Calculated properties

Rb2ZrF6 (P-3m1) was studied in optB86b-vdW, where its theoretical band-gap energy equals 6.91 eV.
Within DD-RSH-CAM with spin-orbit coupling, tetragonal BiOI (P4/nmm) (on the r2SCAN+rVV10 structure) is found to have a theoretical band-gap energy of 2.20 eV. In experiments on BiOI (P4/nmm), the band gap is 1.76 eV (indirect).
zincochromite (zinc chromite) (on the r2SCAN+U structure) was studied in G₀W₀@r2SCAN+U, where its theoretical band-gap energy equals 4.27 eV.
Within QSGW, ZnAs2 (P21/c) (on the r2SCAN structure) is found to have a theoretical band-gap energy of 1.22 eV. In the lab, it shows a band gap of 1.05 eV (monoclinic, exciton optical spectroscopy).
Within r2SCAN0, PbVO3Cl (Pnma) is found to have a theoretical band-gap energy of 4.31 eV. In the lab, PbVO3Cl (Pnma) shows a band gap of 2.25 eV (powder, diffuse reflectance).
monoclinic Bi2Cl8Hg3S2 (#12) (on the r2SCAN+rVV10 structure) was studied in evGW0, where its theoretical band-gap energy equals 4.81 eV. In the lab, it shows an optical gap of 3.26 eV (at an unstated temperature, by optical measurement).
cadmium ferrite (CdFe2O4) (on the r2SCAN+U structure) was studied in PBE0, where its theoretical band-gap energy equals 4.17 eV. Measurements on it find a band gap of 2.3 eV (n-type electrode).
Within vdW-DF3-opt2, cubic CaZrO3 (Pm-3m) is found to have a theoretical band-gap energy of 3.34 eV.